Compound & Space group & Case & Functional & Remark & Result & measured \\
\hline
rock salt BaS & - & La_Ba, at the chemical potential limit most favorable to the defect & r2SCAN+rVV10 with HSE06 band edges & - & defect formation energy at the valence band maximum (q = +1) -2.74 eV; defect formation energy at the valence band maximum (q = 0) 0.35 eV & - \\
Sc2Si9B36C & Cm, no. 8 & (20-1) facet, top layer a half layer of Sc, then Si, from the bulk band edges & r2SCAN & - & EA 4.29 eV & - \\
YZnPO & R-3m & (10-14) surface, ending in ZnO over P, from the bulk band edges & HSE06 & - & ionization potential 4.48 eV & - \\
Pd3B & Pnma, no. 62 & (001) facet, top layer B, then Pd & r2SCAN & - & Δz of surface B (positive away from the slab center) -0.62 Å & - \\
monoclinic ZrO2 & P21/c, no. 14 & nearest-neighbor La_Zr–Mg_Zr pair & HSE06 & - & net spin moment at charge -3 0 μ_B & - \\
orthorhombic Ag2SO4 & Fddd & - & r2SCAN & - & atomic volume 13.7 Å³ per atom & volume 13.40 Å³/atom (diffraction) \\
beta-Si3N4 & P63/m & P on Si's site next to P on Si's site & HSE06 & shallow levels aren't counted & highest thermodynamically stable charge state 2 e & - \\
α-quartz GeO2 & - & B_i migration, q=+3 & r2SCAN & r2SCAN's barrier changed by +0.32 eV from the smaller supercell to the larger, so it may not be converged in the cell's size & migration energy (E_m) parallel to [0 0 1] 0.91 eV; migration barrier ΔE_m in all three dimensions (upper limit) 1.19 eV & - \\
double perovskite Ba2NiWO6 & - & (110) facet, top layer 2 O, then Ba2NiWO2, from the bulk band edges & HSE06 & - & EA 2.56 eV & - \\
Zr2Pd2Au & Cmcm, no. 63 & (100) facet, top layer a half layer of Au, then Zr & r2SCAN & - & Δz of surface Au (positive away from the slab center) -0.15 Å & - \\
TaV2O6 & P42/mnm, no. 136 & (110) facet, top layer 3 O, then Ta2V4O6 & r2SCAN & - & mean in-plane tensile surface stress 1.2 N/m & - \\
Bi6GeSe10 & R-3m & (0001) surface, ending in Se over Bi, Se, Bi, Se, Se, Bi, Se and Ge & r2SCAN+rVV10 & - & Δz of surface Se (positive away from the slab center) 0.00 Å & - \\